K₃AuSe₂ (R-3c) by r2SCAN+rVV10 → mass density 3.85 g/cc, energy relative to competing phases -48 meV atom⁻¹, cohesive energy of the solid 3.09 eV per atom
NaCuZr2F11 (P-1) by r2SCAN+U (on a learned potential's structures, which DFT didn't relax again where its forces were small, with any size correction from that potential's own relaxations) (remark: here with no correction for the supercell's size) → migration barrier E_m for 3D F diffusion by the vacancy mechanism 1.136 eV
AgFe(SeO₃)₂ (Pna2₁) by r2SCAN+U → average volume per atom 14.1 A^3/atom [measured: volume = 13.95 Å³/atom (diffraction)]
HfIrCu (Cmcm) by DFT (r2SCAN) → mass density 15.56 g/cc, energy relative to competing phases 138 meV atom⁻¹, cohesive energy of the solid 6.36 eV per atom, DOS at the Fermi level 0.60 per eV per atom
InAlO₃ (P6₃/mmc), interstitial phosphorus by the study of a defect (r2SCAN, against HSE06's band edges) → E_form (mid-gap Fermi level, growth conditions favoring the defect) 4.03 eV, interstitial formation energy at mid-gap (elemental reference) 2.64 eV
Ba4Sb2O (I4mm), (001) surface by DFT (r2SCAN) → γ_surf 0.36 J m-2
Ba₂GeTe₂Se₂ (P2₁/m) by r2SCANh → average volume per atom 34.7 A^3/atom [measured: volume = 33.13 Å³/atom (diffraction)]
Ba₃Ti₃O₆(BO₃)₂ (P-62m) by DFT (r2SCAN) → mass density 5.00 g/cc, energy relative to competing phases 15 meV atom⁻¹, cohesive energy of the solid 6.53 eV per atom
MgZnS₂ (P-4m2), interstitial lithium by the study of a defect (r2SCAN, against HSE06's band edges) → E_form (mid-gap Fermi level, growth conditions favoring the defect) 0.06 eV, interstitial formation energy at mid-gap (elemental reference) -1.22 eV
Na₅Mn₂(CO₃)₂(PO₄)₂ (P-1) by r2SCAN+U (remark: the magnetic order is undecided) → maximum local moment m_max 4.20 Bohr magnetons, saturation magnetisation μ_0M_s 0.35 T, min(E_non-FM) − E_FM -1 meV per magnetic atom
AgCu₂AsTe₄ (I-42m) by hybrid DFT (HSE06) → computed electronic band gap 0.22 eV
InAsSe (Pnma) by the study of doping limits (r2SCAN+rVV10, against HSE06's band edges) → depth of the n-type pinning level below the bottom of the conduction band -0.09 eV
SrAg₈Cd₁₅Al₈S₃₂ (I-4) by r2SCANh → computed band gap in the presence of spin-orbit coupling 2.46 eV, mass density 4.28 g/cc, energy relative to competing phases 15 meV atom⁻¹
scheelite ScVO₄, interstitial titanium by r2SCAN, against HSE06's band edges → depth of the deepest CTL from the closest band edge 1.69 eV
Sr₂TiRuO₆ (C2/m), neutral oxygen vacancy by DFT (r2SCAN) → change in net magnetic moment per vacancy 0.00 Bohr magnetons
Er₄Zr₃O₁₂ (P-1), erbium-on-zirconium antisite defect by the study of a defect in DD-RSH-CAM (with r2SCAN's lattice and size correction) (remark: 4f levels left out) → donor ionisation energy E_C − E_D calculated with DD-RSH-CAM 5.29 eV, E_A − E_VBM of the defect (DD-RSH-CAM) 1.92 eV, distance of the deepest charge transition level from the closer band edge, calculated with DD-RSH-CAM 1.92 eV
Ba₂NbO(PO₄)₂F (P2₁) by DFT (r2SCAN) → total magnetic moment per atom 0.00 μB/atom
HfO₂ (Pbcn) by hybrid DFT (HSE06) → computed direct gap E_g^dir 6.47 eV [measured: HfO2 (monoclinic, P21/c): smallest direct gap = 5.61 eV (powder, 300 K, diffuse reflectance)]
TaFe2 (P63/mmc), (0001) surface by DFT (r2SCAN) → energy of oxygen adsorption with the regularized-restored SCAN (r²SCAN) functional -2.389 eV
Ni₂CuIn (I4/mmm) by DFT (r2SCAN) → G-modulus 59 GPa, elastic modulus (E) 158 GPa
CsFe₂S₃ (Cmcm) by DFT (r2SCAN) → E_form -0.96 eV per atom
CdPdO₂ (Pmna), neutral oxygen vacancy by DFT (r2SCAN) → change in net magnetic moment per vacancy 0.00 Bohr magnetons
Zr15ReO32 (P1), (230) surface by DFT (r2SCAN) → γ_surf 1.30 J m-2
BaSn₃S₄ (Pm) by r2SCAN+rVV10 → average volume per atom 26.4 A^3/atom